Simulation summary

r²SCAN run on ordered YTe0.5Se0.5 (R3m, #160) finished: V/N = 27 Å³/atom
r2SCAN+rVV10 run on orthorhombic Ga2Se3 (Imm2) finished: V/N = 25 Å³/atom [lab value: Ga2Se3 (Cc): volume = 24.56 Å³/atom (diffraction)]
r²SCAN run on BiNb2O6 (C2/m, #12) finished: V/N = 14 Å³/atom
r²SCAN run on Li8Fe4O11 (P1, #1) finished: V/N = 9 Å³/atom
r²SCAN run on Rb2S2 (P-62m) finished: V/N = 35 Å³/atom [lab value: Rb2S2 (R-3m): volume = 39.38 Å³/atom (diffraction)]
r²SCAN run on Sc3OsC4 (Immm, #71) finished: V/N = 12 Å³/atom [lab value: volume = 11.51 Å³/atom (293 K, diffraction)]
r2SCAN+rVV10 run on Ba2NdRuO6 (C2/m) finished: V/N = 15 Å³/atom
r²SCAN run on Cd2Sn2As3N (C2, #5) finished: V/N = 24 Å³/atom
r²SCAN run on KSbB2O6 (Cc, #9) finished: V/N = 12 Å³/atom [lab value: volume = 12.15 Å³/atom (293 K, diffraction)]
r²SCAN run on Co4ZnSi3 (R3) finished: V/N = 11 Å³/atom
r²SCAN run on Re2Co3Al (Cmmm) finished: V/N = 12 Å³/atom
r²SCAN run on Pd5Au7 (C2/m) finished: V/N = 16 Å³/atom
r²SCAN run on oxide argyrodite Li6O(PO4)Br finished: V/N = 11 Å³/atom
HSE06 run on Bi14CrO24 (P1, #1) finished: V/N = 17 Å³/atom
r²SCAN run on Ra2CoNi4Si4 (C2/m, #12) finished: V/N = 19 Å³/atom
r²SCAN run on NbAu (P4/nmm, #129) finished: V/N = 18 Å³/atom